DFT results

Crystal; Symmetry; System; Theory; Remark; Result; measured
Al2Ti2GeO9; No. 12; point defect S_O (site 3 of 7), 1 in 18; vdW-DF3-opt2; -; "calculated largest eigenvalue gap in the neighborhood of the Fermi level 0.350 eV; calculated energy gap between occupied and unoccupied states 0.350 eV"; -
SrScAgSeTe2; Cmcm; -; SCAN+rVV10; -; "calculated largest eigenvalue gap in the neighborhood of the Fermi level 0.816 eV; calculated energy gap between occupied and unoccupied states 0.816 eV"; -
alpha-cristobalite BeF2; P41212; O substituting for F, 1 in 16; r2SCAN+D3(BJ)-ATM; -; "calculated largest eigenvalue gap in the neighborhood of the Fermi level 5.581 eV; calculated energy gap between occupied and unoccupied states 2.312 eV"; -
Ba3CoTa2O9; P-3m1; Sn substituting for Ta, 1 in 4; r2SCAN+rVV10; -; "calculated largest eigenvalue gap in the neighborhood of the Fermi level 0.775 eV; calculated energy gap between occupied and unoccupied states 0.000 eV"; -
HfTi2VO8; No. 8; point defect Va_Ti (q = 0) (6-fold site), 36-atom cell; HSE06 hybrid DFT; -; "calculated largest eigenvalue gap in the neighborhood of the Fermi level 2.609 eV; calculated energy gap between occupied and unoccupied states 2.609 eV; net magnetic moment of the simulation cell (spin only) 1 μB; maximum site-projected spin moment 0.810 μB"; -
Sc3GaAl2N6; No. 8; -; DFT-LDA; -; "calculated largest eigenvalue gap in the neighborhood of the Fermi level 2.210 eV; calculated energy gap between occupied and unoccupied states 2.210 eV"; -
CdZnSeTe; No. 24; point defect Sb_Se (site 2 of 2), 1 in 8; HSE06 hybrid DFT; -; "calculated largest eigenvalue gap in the neighborhood of the Fermi level 0.935 eV; calculated energy gap between occupied and unoccupied states 0.000 eV"; -
LiNbO3-type zinc metatitanate; -; point defect Be_Zn, 1 in 8; HISS; -; "calculated largest eigenvalue gap in the neighborhood of the Fermi level 5.327 eV; calculated energy gap between occupied and unoccupied states 5.327 eV"; undoped ZnTiO3 (R-3): band gap 3.1 eV
SnGe5S3Te3; P1; P substituting for Te (site 3 of 3), 1 in 12; HSE06 hybrid DFT; -; "calculated largest eigenvalue gap in the neighborhood of the Fermi level 0.494 eV; calculated energy gap between occupied and unoccupied states 0.000 eV"; -
Ba2HfOS3; No. 71; point defect P_S (next to 1 Hf), 1 in 15; HSE06 hybrid DFT; -; "calculated largest eigenvalue gap in the neighborhood of the Fermi level 1.576 eV; calculated energy gap between occupied and unoccupied states 1.576 eV; net magnetic moment of the simulation cell (spin only) 1 μB; maximum site-projected spin moment 0.553 μB"; -
tetradymite-type Sb2SeTe2; -; point defect Ca_Sb, 1 in 14; HSE06+D3(BJ); -; "calculated largest eigenvalue gap in the neighborhood of the Fermi level 0.312 eV; calculated energy gap between occupied and unoccupied states 0.000 eV"; undoped Sb2SeTe2 (R-3m): band gap 0.34 eV (296 K, optical transmission)
In7GaP4As4; Pmm2; -; PBE0; -; "calculated largest eigenvalue gap in the neighborhood of the Fermi level 1.646 eV; calculated energy gap between occupied and unoccupied states 1.646 eV"; -
FrCdCl3; No. 221; -; LC-ωPBE; -; "calculated largest eigenvalue gap in the neighborhood of the Fermi level 8.299 eV; calculated energy gap between occupied and unoccupied states 8.299 eV"; -
PtSnS; No. 29; point defect Xe_i (q = 0), 24-atom cell; HSE06 hybrid DFT; -; "calculated largest eigenvalue gap in the neighborhood of the Fermi level 0.508 eV; calculated energy gap between occupied and unoccupied states 0.000 eV"; -
delafossite AgInO2; R-3m; -; B3PW91; -; "calculated largest eigenvalue gap in the neighborhood of the Fermi level 1.963 eV; calculated energy gap between occupied and unoccupied states 1.963 eV"; band gap 2.05 eV (3-layer polytype, powder, diffuse reflectance)
TiVO4; No. 26; point defect Va_Ti (q = 0), 24-atom cell; DFT-LDA; -; "calculated largest eigenvalue gap in the neighborhood of the Fermi level 1.305 eV; calculated energy gap between occupied and unoccupied states 1.305 eV"; -
CsScTl2Cl6; No. 146; point defect Vac_Cl (q = 0) (site 1 of 2), 30-atom cell; HISS; -; "calculated largest eigenvalue gap in the neighborhood of the Fermi level 4.283 eV; calculated energy gap between occupied and unoccupied states 0.588 eV; net magnetic moment of the simulation cell (spin only) 1 μB; maximum site-projected spin moment 0.155 μB"; -
AsSe2; -; point defect Vac_Se (q = 0) (next to 1 As) in a sheet, 30-atom cell; HSE06 hybrid DFT; -; "calculated largest eigenvalue gap in the neighborhood of the Fermi level 1.662 eV; calculated energy gap between occupied and unoccupied states 1.662 eV"; -
CdAl2SnO6; R3; Na substituting for Cd, 1 in 7; r2SCANh; -; "calculated largest eigenvalue gap in the neighborhood of the Fermi level 3.412 eV; maximum site-projected spin moment 0.039 μB"; -
SnGeSi4N8; I-4; neutral Si interstitial, 56-atom cell; DD-r2SCANH; -; "calculated largest eigenvalue gap in the neighborhood of the Fermi level 2.544 eV; calculated energy gap between occupied and unoccupied states 2.544 eV"; -
silica; No. 15; point defect Re_Si (site 1 of 2), 1 in 18; DFT-LDA; -; "calculated largest eigenvalue gap in the neighborhood of the Fermi level 3.097 eV; calculated energy gap between occupied and unoccupied states 0.626 eV"; undoped SiO2 (amorphous, fused silica): band gap 9.0 eV (298 K)
Tl6SBr4; No. 128; point defect Vac_Br (q = 0), 44-atom cell; HSE06 hybrid DFT; -; "calculated largest eigenvalue gap in the neighborhood of the Fermi level 1.845 eV; calculated energy gap between occupied and unoccupied states 0.000 eV"; -
CsPbInCl6; No. 149; point defect Sn_In, 16.7% Sn; DFT (PBEsol); -; "calculated largest eigenvalue gap in the neighborhood of the Fermi level 1.638 eV; calculated energy gap between occupied and unoccupied states 0.259 eV"; -
YSc4N5; No. 12; point defect Vac_Sc (q = 0) (site 2 of 2), 30-atom cell; DFT-LDA; doubtful: the moment doesn't fit the electron count, so bands are partly filled on this k-mesh; "calculated largest eigenvalue gap in the neighborhood of the Fermi level 0.419 eV; calculated energy gap between occupied and unoccupied states 0.000 eV"; -